## CdTe (space group P42/mnm)
HSE06 results
volume per atom: 37 Å3/atom
expt.: CdTe (F-43m): volume 34.01 Å³/atom (diffraction)

## Sc₃ZnGa₂ (space group #123)
HSEsol results
volume per atom: 18 Å3/atom

## GaY2BP4 (space group Pm)
PBEsol results
volume per atom: 19 Å3/atom

## SrO2 (space group Immm)
PBEsol results
volume per atom: 15 Å3/atom
expt.: SrO2 (I4/mmm): volume 13.76 Å³/atom (diffraction)

## Cs2NaInI4 (space group P2/m)
r²SCAN+rVV10 results
volume per atom: 46 Å3/atom

## VRhZn (space group #129), -3% (001) biaxial strain
r²SCAN+D3(BJ)-ATM results
volume per atom: 13 Å3/atom

## Mg₆ZrSn (space group #38)
PET-OMat-S (machine-learned potential) results
volume per atom: 22 Å3/atom

## Fe₃Pt₆Mn₂Ni (space group #12)
PBEsol results
remark: not the ground state
volume per atom: 14 Å3/atom

## HgCd₃STe₃ (space group #156)
r2SCAN results
volume per atom: 33 Å3/atom

## SrLaCuIn (space group #216)
r²SCAN+SOC results
volume per atom: 29 Å3/atom

## antiperovskite Cr₃GaN
MS0 results
volume per atom: 11 Å3/atom

## NbMoGe4 (space group C2/m)
HSE06 results
volume per atom: 15 Å3/atom

## Ga₅N₄P (space group #160)
r2SCAN results
volume per atom: 13 Å3/atom

## CaAlSi (space group #129)
PBEsol results
volume per atom: 21 Å3/atom

## GaIn2BP4 (space group Amm2)
r2SCAN results
volume per atom: 20 Å3/atom

## Zr2TiNb6 (space group Fmmm), at 3 GPa
r²SCAN+D3(BJ) results
volume per atom: 18 Å3/atom

## LiAg₂NbSe₄ (space group #111)
vdW-DF3-opt1 results
volume per atom: 28 Å3/atom

## GaAl₃As₂BiSb (space group #8)
PET-OMAD-S (machine-learned potential) results
volume per atom: 26 Å3/atom

## Hf₃ScCo₂ (space group #42)
PBEsol results
volume per atom: 17 Å3/atom

## ZrTiW₂Si₂ (space group #99)
r²SCAN-L results
volume per atom: 17 Å3/atom

## ZrSe (space group P4/nmm)
SevenNet-l3i5 (machine-learned potential) results
volume per atom: 21 Å3/atom

## Y₂AsN (space group #123)
HSE06 results
volume per atom: 20 Å3/atom

## C40 TaSi2 (space group P6422)
PET-OMAD-S (machine-learned potential) results
volume per atom: 14 Å3/atom
expt.: volume 14.47 Å³/atom (diffraction)

## Mg₂SiGeAs₄ (space group #82)
PET-OMat-S (machine-learned potential) results
volume per atom: 25 Å3/atom

## zinc-blende InBi
r²SCAN-L results
volume per atom: 39 Å3/atom
expt.: InBi (P4/nmm): volume 29.88 Å³/atom (diffraction)

## TiNbSiGe (space group #25)
r²SCAN-L results
volume per atom: 16 Å3/atom

## PbTiO3 (space group P21/m), +3% biaxial strain in the (100) plane
r²SCAN+SOC results
volume per atom: 16 Å3/atom
expt.: unstrained PbTiO3 (P4mm): volume 12.68 Å³/atom (298 K, diffraction)

## YGaGe₂ (space group #123)
r2SCAN results
volume per atom: 20 Å3/atom

## Sr₂ZrTiO₆ (space group #12), +0.8% (001) biaxial strain
rMS-RPBEl results
volume per atom: 13 Å3/atom

## CaAgAs (space group #216)
r2SCAN results
volume per atom: 23 Å3/atom
expt.: CaAgAs (P-62m): volume 21.32 Å³/atom (diffraction)

## TiNbCN (space group #11)
PBEsol results
volume per atom: 10 Å3/atom

## RbSnSb (space group P3m1)
PET-OMAD-S (machine-learned potential) results
volume per atom: 37 Å3/atom